{"formula": "(101̄1)-oriented NdAg₃Te₃ surface", "sg": "R3̄", "xc": "DFT (r2SCAN)", "surface formation energy [J/m2]": 0.3}
{"formula": "La₂Te", "sg": "Pnma", "case": "wavelength: 633, thickness: 10", "xc": "r2SCAN+rVV10", "a* minus b* in the CIE L*a*b* colour space": -32.3}
{"formula": "Mg2ZnS3", "sg": "Cmc21", "case": "temperature: 300", "xc": "r2SCAN+rVV10", "lattice thermal conductivity along the most conductive direction at 300 K (BTE, r2SCAN) [W m⁻¹ K⁻¹]": 15.63, "isotope-pure κph at T = 300 K, averaged over directions (BTE, r2SCAN) [W m⁻¹ K⁻¹]": 14.37, "four-phonon scattering fraction for heat-carrying modes at 300 K from the Boltzmann transport equation with r2SCAN [%]": 10.0, "phonon mean free path at which the normalized cumulative κL reaches 0.5 (BTE with r2SCAN, T = 300 K) [nm]": 97.7, "a-axis lattice thermal conductivity at 300 K (r2SCAN, phonon BTE) [W m⁻¹ K⁻¹]": 12.42, "b-axis lattice thermal conductivity at 300 K from the Boltzmann transport equation with r2SCAN [W m⁻¹ K⁻¹]": 13.38}
{"formula": "LaAgO₂", "sg": "R3̄m", "xc": "hybrid DFT (HSE06)", "net magnetic moment μ [μ_B/atom]": 0.0}
{"formula": "ScAg₂Al", "sg": "Fm3̄m", "xc": "DFT (r2SCAN)", "G-modulus [GPa]": 33, "Young's modulus [GPa]": 90}
{"formula": "LaZn3As3", "sg": "Pnma", "xc": "DFT (r2SCAN)", "average volume per atom [A^3/atom]": 21, "measured": "volume = 21.41 Å³/atom (296 K, diffraction)"}
{"formula": "(110)-oriented Fe₅Sn₂B surface", "sg": "I4/mcm", "xc": "DFT (r2SCAN)", "work function [eV]": 4.4}
{"formula": "MgZn₂S₃", "sg": "Cmc2₁", "xc": "AMSET without the carriers' screening of phonons (r2SCAN's bands fitted to HSE06's, with spin-orbit coupling)", "μe (AMSET, 300 K) [cm² V⁻¹ s⁻¹]": 213, "AMSET-calculated power factor (PF) at 300 K, maximised over electron concentration [μW/(cm K²)]": 2.1, "Seebeck coefficient calculated with AMSET at 300 K and an electron concentration of 10¹⁹ cm⁻³ [μV K⁻¹]": -120, "maximum n-type thermoelectric figure of merit at 300 K for an assumed κL": 0.06, "μe (AMSET, 300 K, second-best axis) [cm² V⁻¹ s⁻¹]": 218, "Fröhlich scattering rate for electrons in the pristine material at 300 K [per ps]": 31.6}